How well do first-principles methods describe Y4Si2O7S3 (I41/amd)?

Band gap. In the lab it is 3.6 eV (approximate). Calculations give 3.53 eV with DFT-HSE06 and 2.97 eV with DFT-r2SCAN.

Volume. In the lab it is 14.46 Å³/atom (100 K, diffraction). Calculations give 14.52 Å³/atom with DFT-r2SCAN.